Simulation summary

Crystal	Symmetry	Case	experiment	Functional	Remark	Result
B1 ZnO	-	-1% [111] uniaxial strain	ZnO (P63mc): highest zone-centre phonon 552 cm⁻¹ (the silent B1 mode, at 10 K, by inelastic neutron scattering, on a single crystal)	DFT (PBEsol)	without LO-TO splitting	highest Γ-point phonon frequency 241 cm⁻¹
orthorhombic ordered Ga0.75Al0.25P0.25As0.75	No. 38	-	-	TASK	-	computed E_g^dir 2.014 eV
rhombohedral MgLa2HfO6	No. 148	-	-	HSEsol	doubtful	electron effective mass 1.45 m0
hexagonal Na3Sr3P2Sb	No. 189	-	-	AM05	doubtful: it includes the strain energy of another functional's geometry	formation energy -0.8 eV per atom